crystal, space group, system, functional, remark, result, expt.
CrAlO2Cl2, Pmm2, "substitutional N impurity at the O site (site 2 of 2), N doping level: 25%", vdW-DF-C09, -, total magnetization of the cell 5 μB; maximum spin magnetic moment on a single atom 2.495 μB, -
BaSb2, C2/m, "(010) surface, t_film = 12.9 Å", DFT (PBE), -, γ_surf 0.33 J/m², -
InAlO3, R-3c, -, DFT (PBE), -, CBM effective mass 0.28 m_e, -
K2WBr3Cl3, Fmm2, -, DFT (PBE), -, volume 30.4 Å^3/atom, -
B20 cobalt monogermanide, -, "neutral missing Ge atom, Co-rich limit, 32-atom supercell", PET-OMat-S (machine-learned potential), -, formation enthalpy 0.99 eV, -
α-Sn, Fd-3m, "(001) surface, 11.4 Å film, hydrogen-capped", DFT (PBE), -, computed E_g (direct) 0.309 eV, "bulk Sn (α, Fd-3m): band gap 0.0 eV (0 K)"
Sn3GeSi2N8, Pm, "substitutional B impurity at the Si site (site 1 of 2), site fraction 1/4", MACE-MPA-0 (machine-learned potential), -, substitution energy 1.65 eV, -
WC-type tantalum(IV) carbide, -, -, r2SCAN meta-GGA, -, mean density of states in a window of roughly ±0.4 eV centred on E_F 0.718 states/eV per atom, -
zinc-blende aluminium nitride, -, "(110) surface, t_film = 9.3 Å", HSE06@PBE, -, computed E_g (direct) 4.212 eV, "AlN (F-43m): smallest direct gap 5.93 eV (film, spectroscopic ellipsometry)"
VTaC2, P-6, -, DFT (PBE), -, volume 11.0 Å^3/atom, -
BiSb3Se2Te4, Cm, "substitutional As impurity at the Te site (site 1 of 4), site fraction 1/12", PBE+D3(BJ), -, computed highest occupied to lowest unoccupied eigenvalue gap 0.000 eV, -
NiCuZn2, P4/mmm, "(110) surface, t_film = 7.7 Å", MACE-MPA-0 (machine-learned potential), -, γ_surf 1.29 J/m², -
coloradoite (mercury(II) telluride), -, -, DFT (PBE), -, a-axis lattice constant 6.656 angstrom, "a = 6.42 Å (zincblende, 300 K)"
IrCo, P6_3/mmc, "(10-10) surface, t_film = 6.9 Å", DFT (PBE), not the ground state; doubtful, net magnetic moment μ 1.02 μ_B/atom, -
MgZn2O3, P3m1, "(11-20) surface, t_film = 8.1 Å", rigid-ion Morse (force field), -, γ_surf 1.28 J/m², -
In5PAs4, R3m, "(11-20) surface, t_film = 4.3 Å", DFT (PBEsol), -, γ_surf 0.47 J/m², -